Simulation summary

NiSn4 (P4/nbm, #125) by DFT-PBEsol -> average volume per atom 22.2 A^3/atom
K4HgP2(11-20) surface (R-3m, #166), d_slab = 14.0 Å by PET-OMat-S (machine-learned potential) -> surface formation energy 0.26 J/m2
Mg3HgS4 (Pmn2_1, #31), As_S (site 1 of 3), 1/16 substitution by DFT-PBEsol -> net spin magnetisation per cell 1 Bohr magnetons, largest single-site spin moment (m_max) 0.358 Bohr magnetons
Ag2CdSiSe2Te2(110) surface (Fmm2, #42), d_slab = 12.1 Å by DFT-HSE06 (remark: doubtful: the cells may differ in a second way, such as a distortion that only some of them made, so their differences needn't come from the stated change) -> surface formation energy 0.41 J/m2
Cu2HgSiS4 (Pmn2_1, #31), Zr_Hg, 1/4 substitution by r²SCAN+D3(BJ)-ATM (remark: doubtful: it includes the strain energy of another functional's geometry) -> ΔE_sub -1.66 eV
La3AgO6 (P2/m, #10) by DFT-PBEsol -> frequency of the lowest Γ-point optical mode (negative values denote imaginary frequencies) 55.98 cm⁻¹
MnP-type iron arsenide(001) surface (Pnma, #62), d_slab = 5.9 Å by PBEsol+DMFT (remark: not the ground state) -> calculated band-gap energy 0.00 eV [measured: bulk FeAs (Pnma): band gap = 0 eV (metallic, no gap)]
TiPt4Se10 (P-3m1, #164), neutral V_Pt (site 1 of 2), 45-atom host supercell by rVV10 -> N(E) within ~0.4 eV of EF 0.437 states/eV per atom
La2Bi2O4TeSe (Pm, #6) by DFT-r2SCAN -> CBM effective mass 1.24 mₑ
ScPdAg (I4mm, #107), Pt_Pd, 1/9 substitution by HSEsol -> N(E) within ~0.4 eV of EF 0.441 states/eV per atom
TiRhCuSn (F-43m, #216), Zr_Ti, 1/8 substitution by DFT (LDA) (remark: doubtful: it includes the strain energy of another functional's geometry) -> ΔE_sub -0.27 eV
SrLaGa2 (P-1, #2), neutral Ga_La, 32-atom host supercell by DFT-r2SCAN -> mean radial displacement of the defect's first coordination shell (positive outward) 0.053 Å, maximum host-atom displacement 0.324 Å
indium monotelluride (InTe) (R-3m, #166), free-standing 2D crystal, 1L nanosheet by DFT (LDA) -> harmonic average of the effective mass of holes over crystal directions 2.859 mₑ
ilmenite-type LiNbO3 (R-3), P substituting for O, 1 in 24 by DFT-r2SCAN -> a 5.268 Å, cell parameter along the c axis 15.10 Å, mean dopant–neighbour distance over the 4 closest atoms 2.583 Å, per-atom volume change ΔV/V0 6.941 %
Ca2ZnNSb (P2_1/m, #11) by DFT-r2SCAN -> theoretical density 4.284 g/cm3, average nearest-neighbor distance ⟨dNN⟩ 2.240 Å, a 6.890 Å, unit-cell parameter b 4.023 Å, cell parameter along the c axis 8.278 Å, conventional unit cell angle β 108.1 deg
Nb3V2N5 (P-6m2, #187), O_N (next to 3 Nb and 3 V), 1/20 substitution by DFT-PBEsol -> ΔE_sub -1.30 eV
ditantalum silicide (Ta2Si) (I4/mcm, #140), K_Ta, 1/16 substitution by DFT-HSE06 -> ΔE_sub 6.40 eV
TiPt4Ni3Si8 (Pm, #6), neutral Ni_Pt (site 2 of 4), 32-atom host supercell by AM05 -> N(E) within ~0.4 eV of EF 0.434 states/eV per atom
MgNi4O8 (R-3m, #166), N_O (3-fold site), 12.5% N doping by vdW-DF-cx -> net spin magnetisation per cell 1 Bohr magnetons, largest single-site spin moment (m_max) 0.796 Bohr magnetons
hexagonal Ti3Sn(0001) surface, d_slab = 9.4 Å by DFT-r2SCAN -> average nearest-neighbor distance ⟨dNN⟩ 2.813 Å, geometric slab thickness excluding atomic radii 7.671 Å, shortest interatomic distance d_min 2.776 Å
Ta4Cu3 (P6/mmm) by DFT-PBEsol -> average volume per atom 14.9 A^3/atom
CrBr2 (P42/mnm), (001) surface, 5.6 Å film by DFT-PBEsol (remark: doubtful) -> work function 4.99 eV
BaSrSbI(11-20) surface (R3m, #160), d_slab = 7.3 Å by DFT-HSE06 -> calculated band-gap energy 1.16 eV
Zr3RhCo2Ga3 (P-62m), (10-10) surface, 12.0 Å film by HSEsol -> N(E) within ~0.2 eV of EF 0.516 states/eV per atom
silicon dioxide (SiO2) (C2/c, #15), vanadium replacing silicon (site 1 of 2), 4.17% V doping by DD-r²SCANH -> calculated largest energy gap near the Fermi level 6.784 eV, calculated electronic gap between occupied and empty levels 6.784 eV, net spin magnetisation per cell 1 Bohr magnetons, largest single-site spin moment (m_max) 0.948 Bohr magnetons [measured: undoped SiO2 (phase not stated): band gap = 9.0 eV (300 K)]
Ba6AgN (R-3, #148), neutral V_Ag, relative to the pure elements, supercell of 32 atoms by DFT-HSE06 (remark: doubtful: it includes the strain energy of another functional's geometry) -> defect formation enthalpy ΔHf 0.32 eV
Ca2Y3S6 (C2/m, #12), neutral Ca_Y (site 1 of 2), 33-atom host supercell by DFT-PBEsol -> N(E) within ~0.4 eV of EF 0.186 states/eV per atom
MgCd2S3 (P-3m1), (10-10) surface, 6.5 Å film by DFT-HSE06 -> ionization potential (IP) 5.34 eV
Sc2HfCu (P4/mmm, #123) by PET-OMAD-S (machine-learned potential) -> frequency of the lowest Γ-point optical mode (negative values denote imaginary frequencies) 102.0 cm⁻¹
PtTe2 (P-3m1), Co substituting for Pt, 1 in 9 by AM05 (remark: doubtful: it includes the strain energy of another functional's geometry) -> ΔE_sub 0.46 eV
Bi2SSeI2 (Pm), sheet, 2 layers by HSE06+D3 (remark: doubtful) -> E_vac − E_CBM 4.35 eV
RbCaBrI2 (P2_1/m, #11), Te_Br, 1/6 substitution by HISS (remark: doubtful: the result may have an error that comes from the set-up or the analysis) -> largest single-site spin moment (m_max) 0.624 Bohr magnetons